Computed values

CuAuSn (space group I4/mmm, No. 139) (+0.5% (001) biaxial strain) was studied in r2SCAN, where its atomic volume equals 18.2 Å³ per atom. Within r2SCAN, Fe₉SnSi₂ (space group Immm, No. 71) (remark: doubtful) is found to have an atomic volume of 12.1 Å³ per atom. Ba₂AgAuSb₂ (space group Pc, No. 7) was studied in HISS, where its atomic volume equals 31.6 Å³ per atom. Within PBEsol, Zr₂Pt₂PbSn (space group R3m, No. 160) is found to have an atomic volume of 21.6 Å³ per atom. In the lab, unstrained CaZn2As2 (P-3m1) shows a volume of 21.03 Å³/atom (diffraction). CaZn₂As₂ (space group P3̄m1, No. 164) (-3% (0001) biaxial strain) was studied in PET-OMAD-S (machine-learned potential), where its atomic volume equals 19.5 Å³ per atom. Within LDA, Ag₂ZnSnTe₄ (space group I4̄, No. 82) is found to have an atomic volume of 30.6 Å³ per atom. As measured, unstrained ScCuO2 (R-3m) has a volume of 12.75 Å³/atom (diffraction). delafossite ScCuO₂ (space group R3̄m, No. 166) (+1% (112̄0) biaxial strain) was studied in MACE-MPA-0 (machine-learned potential), where its atomic volume equals 13.3 Å³ per atom. Within PET-OMAD-S (machine-learned potential), ZrSc₇Sb₄ (space group I4̄2m, No. 121) is found to have an atomic volume of 22.3 Å³ per atom. CdZnSeTe (space group P3m1, No. 156) (-4.5% (0001) biaxial strain) was studied in Stillinger-Weber (force field), where its atomic volume equals 26.4 Å³ per atom. PdCu₂Sn₂ (space group P6̄m2, No. 187) was studied in r2SCAN, where its atomic volume equals 18.0 Å³ per atom. Within PBEsol, MgMoCu2 (space group P4/mmm) is found to have an atomic volume of 13.9 Å³ per atom. Within r2SCAN+D3(BJ)-ATM, HfPd₆Zn (space group P4/mmm, No. 123) (+1.5% (001) biaxial strain) is found to have an atomic volume of 15.2 Å³ per atom. SnGeSe₄ (space group C2/m, No. 12) (-1.5% (100) biaxial strain) was studied in optB88-vdW, where its atomic volume equals 25.4 Å³ per atom. ZrCuSi₂ (space group P4/nmm, No. 129) was studied in PET-OMat-S (machine-learned potential), where its atomic volume equals 15.5 Å³ per atom. AgAuAl₂O₄ (space group P6̄m2, No. 187) (pressurized to 5 GPa) was studied in PET-MAD-S 1.6 (machine-learned potential), where its atomic volume equals 10.8 Å³ per atom. MgZrN₂ (space group R3̄m, No. 166) was studied in rSCAN, where its atomic volume equals 11.4 Å³ per atom. BaPbTe₂ (space group R3̄m, No. 166) was studied in MS1, where its atomic volume equals 39.4 Å³ per atom. When unstrained ZnO (P63mc) is measured, the volume is 11.90 Å³/atom (293 K, diffraction). Within r2SCAN+D4, rock-salt ZnO (space group Fm3̄m, No. 225) (-0.5% uniaxial deformation along [111]) is found to have an atomic volume of 9.6 Å³ per atom. CdHg₂S₂Se (space group C2, No. 5) was studied in r2SCAN, where its atomic volume equals 25.3 Å³ per atom. Sr2RuAgN (space group P4/mmm) was studied in HSE03, where its atomic volume equals 22.5 Å³ per atom. RhPdCuAl (space group F4̄3m, No. 216) (pressurized to 3 GPa) was studied in PBEsol, where its atomic volume equals 12.9 Å³ per atom. Within r2SCAN, SnGe₂Si₅ (space group I4̄2m, No. 121) is found to have an atomic volume of 22.3 Å³ per atom. Experimentally, CaZnSn (P63mc) has a volume of 23.86 Å³/atom (diffraction). CaZnSn (space group F-43m) was studied in MS1, where its atomic volume equals 25.0 Å³ per atom. Within r2SCAN+D3(BJ), Sr₃Sc₂Cu₂O₅Se₂ (space group I4/mmm, No. 139) is found to have an atomic volume of 15.8 Å³ per atom. Within r2SCAN, Cs₂PbCl₂At₂ (space group I4/mmm, No. 139) is found to have an atomic volume of 45.7 Å³ per atom. ZrTiN2O (space group Fmm2) was studied in r2SCAN, where its atomic volume equals 15.9 Å³ per atom. Within PET-MAD-S 1.6 (machine-learned potential), AgSbSe (space group Pnma, No. 62) is found to have an atomic volume of 29.4 Å³ per atom. Sn₈CSi (space group I4̄, No. 82) was studied in PBEsol, where its atomic volume equals 28.5 Å³ per atom. Within BEEF-vdW, Sc₃In₂GaN₆ (space group Amm2, No. 38) is found to have an atomic volume of 11.9 Å³ per atom. Ba₃PtO₄ (space group I4/mmm, No. 139) (-0.5% (001) biaxial strain) was studied in r2SCAN, where its atomic volume equals 18.1 Å³ per atom. Experimentally, PbHfO3 (Pbam) has a volume of 14.12 Å³/atom (diffraction). PbHfO₃ (space group R3̄, No. 148) was studied in PET-OMat-S (machine-learned potential), where its atomic volume equals 18.0 Å³ per atom. NbVSe₅ (space group Pnma, No. 62) was studied in HSE06, where its atomic volume equals 32.6 Å³ per atom.